Simulation summary

crystal  space group  case  theory  remark  result  experiment
ordered TaMo0.5W0.5SiC3  Cm, monoclinic  -  PBEsol+DMFT  -  maximum PM-phase persistent d-shell moment 0.212 μ_B; maximum equal-time d-shell moment 1.765 μ_B; quasiparticle mass renormalisation 1.058  -
AgZnGaS3  Cm  (010) surface, 3.8 Å film  r²SCAN  -  ionization energy 6.04 eV  -
rock-salt GaN  -  Al_Ga, on 1 of 27 sublattice sites  r²SCAN  -  cell length a 4.211 Å; mean dopant–neighbour distance over the 6 closest atoms 2.069 Å; change in average atomic volume -0.428 %  -
cubic perovskite BaNbO3  Pm-3m  -  r²SCAN  -  mean atomic volume 13.8 Å³/atom  volume 13.18 Å³/atom (diffraction)
Sn2PtS6  C2/m  -  optB88-vdW  -  CBM effective mass 0.45 m_e  -
Hf5Sn4  P63/mcm, hexagonal  neutral Sn_Hf (14-fold site), 36-atom simulation cell, Hf-rich chemical potentials  PET-OMAD-S (machine-learned potential)  -  ΔEf 2.72 eV  -
Ca2RhIr3Sn4  C222, orthorhombic  Pb_Sn (site 2 of 3), on 1 of 12 sublattice sites  r²SCAN  -  substitutional energy 0.98 eV  -
KTlAu2Te2  P-3m1, trigonal  -  GGA-PBEsol  -  lowest zone-center optical phonon frequency (negative if imaginary) 29.43 cm-1  -
In3GaAl4Sb3As5  Pm  -  r²SCAN50  -  calculated bandgap energy 3.14 eV  -
Ca2CdO3 (001)  Immm, orthorhombic  film thickness 20.0 Å  HSE  -  calculated bandgap energy 2.62 eV  -
ordered PbS0.75Se0.25  R-3m, rhombohedral  neutral V_S (site 2 of 2), 32-site supercell  r²SCAN+rVV10  -  total spin moment ms of the cell 0.000 μ_B; largest atomic spin magnetic moment 0.000 μ_B  -
Al2Cu  -  (010)-oriented film, ~8 Å thick ({110} of the parent cubic lattice), outermost Cu replaced by Ru  MS-B86bl  doubtful  mean density of states in a window of roughly ±0.2 eV centred on EF 0.369 states/eV per atom  -
AgCoCl3  Cmc21, orthorhombic  2D sheet, 2L  HSE06+D3  not the ground state  ionization energy 7.57 eV  -
BeCd4SSe4  R3m, rhombohedral  neutral V_Se (site 3 of 4), 40-site supercell  HSE  -  calculated largest energy gap near the Fermi level 1.839 eV; calculated E_LUMO − E_HOMO 1.839 eV  -
GdNi2  Fd-3m, cubic  Y_Gd, on 1 of 8 sublattice sites  GGA-PBEsol  -  cell length a 7.076 Å; mean dopant–neighbour distance over the 16 closest atoms 2.964 Å; change in average atomic volume -0.036 %  -
Zr2Co2Cu  P4/mbm, tetragonal  -  r²SCAN  -  mean density of states in a window of roughly ±0.2 eV centred on EF 0.972 states/eV per atom  -
RhNi3 (100)  I4/mmm, tetragonal  film thickness 3.5 Å  HSE  doubtful: the cells may be in different spin or electronic states, so their differences needn't come from the stated change  mean density of states in a window of roughly ±0.2 eV centred on EF 0.392 states/eV per atom; spin polarization near EF -33.47 %; largest atomic spin magnetic moment 1.208 μ_B  -
Sr4PbSe5 (100)  I4/m, tetragonal  film thickness 9.8 Å  HSE  -  calculated bandgap energy 2.61 eV  -
MnCrF5  C2/c, monoclinic  Cd_Cr, 25% Cd-doped  LC-ωPBE  doubtful  calculated largest energy gap near the Fermi level 3.919 eV; calculated E_LUMO − E_HOMO 3.919 eV  -
V3N2  R-3c  -  DFT-LDA  doubtful: it includes the strain energy of another functional's geometry  E_f -1.38 eV per atom  -
Au2Pd3Sn2  C2/m  -  r²SCAN  -  mean density of states in a window of roughly ±0.2 eV centred on EF 0.302 states/eV per atom  -
Ti6ZnTe2 (10-10)  P-62m, hexagonal  film thickness 12.2 Å  GGA-PBEsol  -  surface energy γ 1.49 J m⁻²  -
Sc3GaO6  Cmc21  -  B1WC  -  calculated largest energy gap near the Fermi level 5.581 eV; calculated E_LUMO − E_HOMO 5.581 eV  -
Cu2Al5  R-3m, rhombohedral  neutral Al_Cu, 49-atom simulation cell, Al-rich chemical potentials  MS-PBEl  doubtful: it includes the strain energy of another functional's geometry  ΔEf 0.09 eV  -
SrMn2Sb2  P-3m1, trigonal  Te_Sb, on 1 of 12 sublattice sites  GGA-PBEsol  doubtful  total spin moment ms of the cell 0.174 μ_B; largest atomic spin magnetic moment 3.827 μ_B  -
ordered K0.5Na0.5GeAs (11-20)  P3m1, trigonal  film thickness 7.6 Å  HSE03  -  calculated minimum vertical band gap 1.062 eV  -
Pd5S2  P-1, triclinic  Mn_Pd (10-fold site), on 1 of 20 sublattice sites  r²SCAN  -  spin polarization near EF 1.65 %; total spin moment ms of the cell 4.39 μ_B; largest atomic spin magnetic moment 4.100 μ_B  -
Zr2Ta2NbFe  C2/m, monoclinic  -  GGA-PBEsol  -  mean atomic volume 18.1 Å³/atom  -
Y5Si3  P63/mcm  Ta substituting for Y (15-fold site), 1 in 20  mBEEF  doubtful: it includes the strain energy of another functional's geometry  substitutional energy 2.50 eV  -
PtPd2Al  I4/mcm  (101) surface, 8.9 Å film  HSE  -  calculated bandgap energy 0.00 eV  -
CsPbBr3  Cmcm  -  DFT-LDA  -  calculated largest energy gap near the Fermi level 2.561 eV; calculated E_LUMO − E_HOMO 2.561 eV  -
Pd4Ag3Te  I4/mmm, tetragonal  neutral Ag_Te, 32-site supercell  PBEsol+DMFT  -  maximum PM-phase persistent d-shell moment 0.016 μ_B; maximum equal-time d-shell moment 0.617 μ_B  -